Simulation summary

Within r²SCAN+rVV10, Ca2VWO6 in P21/c is found to have a cell volume per atom of 11 Å^3/atom.

PbRhMgDy in F-43m was studied in DFT (r2SCAN), where its D<sub>calc</sub> equals 10.35 g/cm³ and its energy relative to competing phases equals 204 meV per atom.

Within DFT (r2SCAN), Gd2BeO4 in Pna21 is found to have a magnetization M of 0.0 μB per atom.

TiCa<sub>2</sub>GeO<sub>6</sub> in P2<sub>1</sub>/c was studied in hybrid DFT (HSE06), where its magnetization M equals 0.0 μB per atom.

RhSiTe<sub>3</sub> in R-3 was studied in hybrid DFT (HSE06), where its calculated smallest direct gap equals 1.39 eV.

Within DFT (r2SCAN), MnScH<sub>4</sub> in P4/mmm is found to have a cell volume per atom of 8 Å^3/atom.

LuSeF in Pnma was studied in hybrid DFT (HSE06), where its calculated smallest direct gap equals 4.24 eV.

Within a learned potential, on a structure that the potential relaxed and DFT didn't, CaBe2B2O6 in P-1 is found to have a V<sub>MLIP</sub> (MLIP-relaxed geometry, not DFT-relaxed) of 9.39 Å^3/atom, a ΔE<sub>f</sub> with both energy and relaxation from an ML potential instead of DFT of -3.048 eV/atom and a ML-potential decomposition energy (negative if stable, structure relaxed by the potential and not by DFT) of 49 meV per atom.

Within r²SCAN+rVV10, Y4GeTe4 in P-3m1 is found to have a formation energy from the elements of -1.5 eV/atom.

Within DFT (r2SCAN), Mn<sub>2</sub>MgCa<sub>2</sub>As<sub>2</sub>O<sub>2</sub> in I4/mmm is found to have a site magnetic moment (max.) of 3.82 μB, a saturation magnetic polarisation J<sub>s</sub> of 0.00 T and an energy advantage of parallel spin alignment over the best alternative arrangement of -530 meV per magnetic atom.

Cs3NaPd2H4 in Cmcm (gap: HSE06, wavelength: 589, thickness: 500) was studied in r²SCAN with independent particles and HSE06's gap, where its independent-particle electronic dielectric constant equals 5.29.

Within r²SCAN+rVV10, CuAgCs<sub>2</sub>Br<sub>5</sub> in P4/mmm is found to have a site magnetic moment (max.) of 0.35 μB, a saturation magnetic polarisation J<sub>s</sub> of 0.00 T, an absolute DOS spin polarization at E<sub>F</sub> of 0.0 % and an energy advantage of parallel spin alignment over the best alternative arrangement of -12 meV per magnetic atom.

Within DFT (r2SCAN), Sn<sub>2</sub>LuLiN<sub>4</sub> in P2/m is found to have a formation energy from the elements of -0.6 eV/atom.

Si6C8N3F15 in P3 was studied in r²SCAN+rVV10, where its formation energy from the elements equals -2.2 eV/atom.

Within DFT (PBE), α-silver antimony sulfide in C2/c is found to have a D<sub>calc</sub> of 4.93 g/cm³, an energy relative to competing phases of -8 meV per atom and an atomization energy per atom of 3.04 eV/atom. In experiments on it, the density is 5.25 g/cm³ (miargyrite, specific gravity of mineral).

Within r²SCAN+U, Ni<sub>3</sub>Li<sub>2</sub>O<sub>3</sub>F<sub>2</sub> in I4/mmm is found to have a calculated band-gap energy of 3.5 eV.

Within DFT (r2SCAN), Ca2BeSi3 in P6/mmm is found to have a cell volume per atom of 20 Å^3/atom.

Within r²SCAN+U, MgNiO<sub>2</sub>HF in P3m1 is found to have a cell volume per atom of 10 Å^3/atom.

Within r²SCAN+rVV10, strontium pyroarsenate (Sr<sub>2</sub>As<sub>2</sub>O<sub>7</sub>) in C2/m is found to have a bulk modulus B<sub>0</sub> of 75 GPa.

SnNi<sub>2</sub>Zr<sub>2</sub> in P4/mbm was studied in DFT (r2SCAN), where its shear modulus G equals 66.9 GPa and its elastic modulus equals 174 GPa.

Within DFT (PBE), fluorite-type barium chloride is found to have a cell volume per atom of 33 Å^3/atom. As measured, it has a volume of 32.95 Å³/atom (diffraction).

Na2NpF6 in Immm was studied in DFT (r2SCAN), where its D<sub>calc</sub> equals 5.37 g/cm³, its energy relative to competing phases equals -43 meV per atom and its atomization energy per atom equals 4.91 eV/atom.

Within r²SCAN+U, CaCoO3 in P21/c is found to have a calculated smallest direct gap of 0.24 eV.

TaTlSe<sub>2</sub> in P-6m2 was studied in DFT (r2SCAN), where its magnetization M equals 0.0 μB per atom.

Within hybrid DFT (HSE06), NdRbTe4 in P4/nbm (remark: 4f levels left out) is found to have a calculated smallest direct gap of 1.58 eV.

Within DFT (r2SCAN), YSrLiF<sub>6</sub> in P3 is found to have a magnetization M of 0.0 μB per atom.

Within r²SCAN+rVV10, potassium tritelluride (K<sub>2</sub>Te<sub>3</sub>) in Pmmn is found to have a formation energy from the elements of -0.8 eV/atom.

UHfTa2C4 in R-3m was studied in DFT (r2SCAN) (remark: the magnetic order is undecided), where its magnetization M equals 0.0 μB per atom.

Within r²SCAN+U, ordered Sr<sub>0.5</sub>Ca<sub>0.5</sub>MnO<sub>3</sub> in C222<sub>1</sub> is found to have a magnetization M of 0.0 μB per atom.

Ir<sub>2</sub>OsRu in R-3 was studied in DFT (r2SCAN), where its formation energy from the elements equals 0.0 eV/atom.

VMn<sub>2</sub>Cl<sub>6</sub> in P-31m was studied in r²SCAN+U+rVV10, where its formation energy from the elements equals -1.6 eV/atom.

FeCoSe<sub>4</sub> in P2<sub>1</sub>/c was studied in r²SCAN+rVV10, where its magnetization M equals 0.2 μB per atom.